CaGaLuSi in Amm2 (on the lattice of CaLaGaSi) was studied in HSE03, where its calculated band gap equals 0.00 eV.
Au₂MgSi₂Sr in P3̄m1 was studied in HSE, where its calculated band gap equals 0.00 eV.
Measurements on CdS (wurtzite, zincblende) find a band gap of 2.42 eV (300 K, direct). Within HSEsol, rock-salt CdS in Fm-3m is found to have a calculated band gap of 1.10 eV.
When MgO4Zn3 (alloy, P63mc) is measured, the band gap is 3.83 eV (film, optical absorption). Within r²SCAN, MgO₄Zn₃ in Cmmm (-3.6% uniaxial strain along [100]) is found to have a calculated band gap of 1.99 eV.
Within DD-RSH-CAM, Br₂ILa in Cmc2₁ is found to have a calculated band gap of 4.41 eV.
In the lab, unstrained Al2S3 (α, P61) shows a band gap of 4.1 eV (300 K). Al₂S₃ in C2/m (-3% biaxial strain in the (001) plane) was studied in HSE06+D3(BJ), where its calculated band gap equals 3.20 eV.
Ti2Pt2GeC in R3m was studied in HSE, where its calculated band gap equals 1.25 eV.
Br₆CdCs₂Mg in Fm3̄m was studied in HSE, where its calculated band gap equals 2.72 eV.
Within HISS, MgCd2Zn2O5 in R3m (+2% biaxial strain in the (10-10) plane) is found to have a calculated band gap of 2.54 eV.
Br₂H₄O₂Zn in C2/m was studied in HSE, where its calculated band gap equals 4.60 eV.
Within HISS, Rh₃Zn in I4/mmm is found to have a calculated band gap of 0.00 eV.
CdF₃In in Pm3̄m (on the lattice of InZnF3) was studied in DD-r2SCANH, where its calculated band gap equals 4.69 eV.
Within r²SCAN, LiNaRb₂Se₂ in P4̄m2 (on the lattice of Rb2NaLiS2) is found to have a calculated band gap of 3.22 eV.
CdCl₂F₂Rb₂ in I4/mmm (at 4.5 GPa) was studied in GGA-PBEsol, where its calculated band gap equals 3.94 eV.
Cu₄LaPd in F4̄3m was studied in HSE, where its calculated band gap equals 0.00 eV.
InSb₃Se₂Te₄ in R3m (on the lattice of BiSb3Se2Te4) was studied in mBEEF, where its calculated band gap equals 0.37 eV.
Within HSE, RaS₂ in C2/c (-0.8% biaxial strain in the (001) plane) is found to have a calculated band gap of 2.82 eV.
Experiment gives BW (Cmcm) a band gap of 0 eV (a metal, no gap). BW in P2₁/m was studied in HISS, where its calculated band gap equals 0.00 eV.
In₂KNaSi₂ in P4mm was studied in HSE, where its calculated band gap equals 0.00 eV.
Within TASK, Co₃PdSi₄ in R3 is found to have a calculated band gap of 0.00 eV.
Within N12-SX, In₂Rh in P4/mmm is found to have a calculated band gap of 0.00 eV.
Experimentally, GaP0.2As0.8 (alloy, F-43m) has a band gap of 1.65 eV (300 K, direct, electroreflectance). Within GW (G₀W₀@HSE06), Ga5PAs4 in I-4m2 is found to have a calculated band gap of 1.80 eV.
Within HSE, MgTiIrRh in F-43m is found to have a calculated band gap of 0.00 eV.
SrMn2As2 in P-3m1 (on the lattice of SrMn2P2) was studied in GGA-PBEsol, where its calculated band gap equals 0.00 eV.
As measured, unstrained TaTe4 (P4/mcc) has a band gap of 0 eV (metallic, no gap). Within HISS+SOC, TaTe4 in P4/mcc (+1.6% uniaxial strain along [001]) is found to have a calculated band gap of 0.00 eV.
YMn2SnSi in Cmcm was studied in r2SCAN+SOC, where its calculated band gap equals 0.00 eV.
BMg in R3̄m was studied in HSE, where its calculated band gap equals 0.00 eV.
BaAgZn2 in Fm-3m was studied in optB88-vdW, where its calculated band gap equals 0.00 eV.
In₂N₃Sc in P3̄m1 was studied in TASK, where its calculated band gap equals 2.07 eV.
InLiSSe in I2₁2₁2₁ (-3% uniaxial strain along [100]) was studied in optB86b-vdW, where its calculated band gap equals 1.83 eV.
LaTiBN in P4/nmm (on the lattice of LaRuBN) was studied in optPBE-vdW, where its calculated band gap equals 0.00 eV.
Within optB88-vdW, MgO₆Sr₅ in C2/m (+3% biaxial strain in the (100) plane) is found to have a calculated band gap of 3.29 eV.